First-principles data

Formula & Symmetry & System & Functional & Remark & Result & experiment \\
\hline
ReWSe$_{4}$ & No. 187 & - & LDA & - & magnetic moment 0.00 μB/atom & - \\
GaAl$_{3}$N$_{4}$ & No. 6 & (010) biaxial strain, ε = -2% & HSE06@PBE & - & computed smallest direct gap 5.046 eV & Al0.75Ga0.25N (alloy, wurtzite, P63mc): band gap = 5.25 eV (film, 300 K, deep-UV photoluminescence) \\
Pd$_{3}$Al & No. 221 & - & r²SCAN & - & computed band gap 0.00 eV & - \\
HfOs$_{2}$ & No. 194 & under uniaxial strain of +1.5% in the [11$\bar{2}$0] direction & r²SCAN & - & volume 16.6 Å³/atom & - \\
Ag$_{6}$GeCrS$_{8}$ & No. 6 & (010) biaxial strain, ε = -2% & PET-OMAD-S (machine-learned potential) & - & volume 20.8 Å³/atom & - \\
Au$_{3}$Se$_{2}$ & No. 99 & - & PET-OMat-S (machine-learned potential) & without LO-TO splitting & highest zone-center phonon 167 cm-1 & - \\
SrTaNb$_{2}$C$_{6}$ & No. 8 & (010) plane strained biaxially by -3.6%, remaining dimensions unchanged & r²SCAN & - & density of states within about 0.2 eV of the Fermi level 0.357 states/eV per atom & - \\
Sn$_{3}$Ge$_{3}$As$_{8}$ & No. 166 & at 2 GPa & r²SCAN & - & density of states within about 0.4 eV of the Fermi level 0.491 states/eV per atom & - \\
HgZn$_{3}$S$_{4}$ & No. 156 & (10$\bar{1}$0) biaxial strain, ε = +1% & Stillinger-Weber (force field) & - & volume 21.3 Å³/atom & - \\
Pb$_{2}$HgS$_{2}$Te & No. 107 & - & LAK & doubtful: it includes the strain energy of another functional's geometry & formation energy -0.27 eV/atom & - \\
Co$_{2}$Cu & No. 164 & (0001) biaxial strain, ε = +1% & MEAM (force field) & - & energy relative to the unstrained cell 2.192 meV/atom; mean in-plane stress, positive in tension 2.991 GPa & - \\
high tridymite (silica) & - & (11$\bar{2}$0) biaxial strain, ε = -1% & PBE+D3(BJ) & - & computed band gap 6.84 eV & unstrained SiO2 (α-quartz, P3121): band gap = 8.9 eV \\